trigonal Se in P3121, No. 152; MS2; mean atomic volume 29.4 Å³/atom [observed: volume 27.26 Å³/atom (diffraction)]
Na2HCl in R-3m, No. 166, (10-10) in-plane biaxial strain of -0.5%; PBE; ε(0) 9.9
Au2NiFeF7 in Imma, No. 74; PBE+U; maximum local spin moment 4.420 μB
Hf4ZrC5 in R-3m, No. 166, (0001) in-plane biaxial strain of -2.25%; PBE; DOS near EF (about ±0.2 eV) 0.140 states/eV per atom
GeSiO4 in Cmmm, +3% uniaxial strain along [100]; rigid-ion Morse (force field); mean atomic volume 9.0 Å³/atom
Hf3Ti2NbN6 in Amm2, No. 38; r²SCAN; DOS near EF (about ±0.4 eV) 0.362 states/eV per atom
VOS in Pmn21, No. 31; RPBE; magnetization M 0.28 μB per atom
GaAlN2 in Pmn21, No. 31, at a pressure of 2 GPa; PBEsol; a-axis length 3.136 Å; lattice parameter b 5.429 Å; length of lattice vector c 5.075 Å; ρ 4.793 g/cm^3; mean nearest-neighbour (NN) spacing 1.896 Å; smallest first-neighbour distance of nitrogen 1.880 Å